ordered Cs0.2Na0.8Cl (space group Immm) by mTASK => electron band mass 0.83 m_e
BaSbAsO6 (space group P312), pressure: 16 GPa by HSE06+BSE => index of refraction at 589 nm (excitons included) 1.922
wurtzite zinc telluride by WC => volume per atom 27.8 Å³ per atom; vs experiment: volume = 27.59 Å³/atom (diffraction)
CaAuO2 (space group C2/m) by vdW-DF2 => ΔHf -1.96 eV atom⁻¹